| Compound | Symmetry | System | Functional | Atomic volume [A^3/atom] | experiment |
|---|---|---|---|---|---|
| In2AlSb3 | P3m1, no. 156 | - | PBE | 34.3 | - |
| Zr4HfO10 | R-3m, no. 166 | -1% (0001) biaxial strain | PET-OMAD-S (machine-learned potential) | 10.7 | - |
| rock-salt GeSe | Fm-3m | at 1.5 GPa | PBEsol | 21.0 | GeSe (Pnma) at ambient pressure: volume = 22.91 Å³/atom (diffraction) |
| Hf2TiC2N | P3m1, no. 156 | - | r²SCAN+rVV10 | 11.4 | - |